First-principles data

PBEsol gives Fe3Sn in No. 194 (uniaxial strain ε = +1% along [1-100]) a magnetic moment per atom of 1.65 Bohr magnetons per atom. Measurements on Fe3Sn (P63/mmc) find a net moment of 1.7 μB/atom (at 2 K, by SQUID magnetometry, on a single crystal).

TASK predicts that BeMnTe2 in I-42d (remark: not the ground state) has a magnetic moment per atom of 1.25 Bohr magnetons per atom.